Task: estimate the PET-MAD-S 1.6 (machine-learned potential) result for TiWCN in #8.
Answer: shear modulus (Hill average) 128.2 GPa, Young's modulus (Hill average) 330.0 GPa, Poisson's ratio (Hill average) 0.287, longitudinal speed of sound in a polycrystal 6.375 km/s, transverse speed of sound in a polycrystal 3.483 km/s and elastic Debye temperature 534.6 K

Q: What does SevenNet-l3i5+D3(BJ) (machine-learned potential) give for In2AlSb3 in #156?
A: The bulk modulus is 44 GPa.

Q: What does DFT-PBE give for rock-salt VC in Fm-3m (remark: without LO-TO splitting)?
A: The highest zone-center phonon frequency is 540 cm⁻¹.

When Cd (hcp, P63/mmc) at ambient pressure is measured, a = 2.979, c = 5.617 Å (298 K) and the density is 8642 kg/m³ (299 K).
Q: What does DFT-PBEsol give for hcp elemental cadmium (at 4.5 GPa) (remark: doubtful: the cell may not be fully relaxed)?
A: The lattice constant a is 3.009 Å, the lattice constant c is 4.970 Å, the density is 9.581 g/cm³, the mean distance to the nearest neighbour is 3.009 Å, the shortest distance from Cd to its first shell of neighbours is 3.009 Å and the longest distance from Cd to its first shell of neighbours is 3.032 Å.

Q: What does DFT-PBEsol give for TaW3 in Pm-3n (-1% biaxial strain in the (110) plane)?
A: The calculated band gap is 0.00 eV.

When Bi2Pd (I4/mmm) is measured, the volume is 24.46 Å³/atom (diffraction).
Q: What does PET-OMat-S (machine-learned potential) give for tetragonal Bi2Pd?
A: The volume is 25.7 Å³ per atom.

In experiments on unstrained CoPd (phase not stated), the saturation moment per atom is 1.16 μB.
Task: estimate the DFT-PBE result for CoPd in #12 (+1% equibiaxial strain in (100), other strain components zero).
Answer: net magnetic moment 1.11 μB per atom

In experiments on RbCl (Fm-3m), the electronic permittivity is 2.18 (square of refractive index) and the refractive index is 1.494 (NaCl type, at 589 nm, 291 K).
Task: estimate the revPBE result for B1 rubidium chloride.
Answer: mean electronic relative permittivity 2.162, long-wavelength refractive index (mean over directions) 1.470 and birefringence (extraordinary less ordinary index) 0.000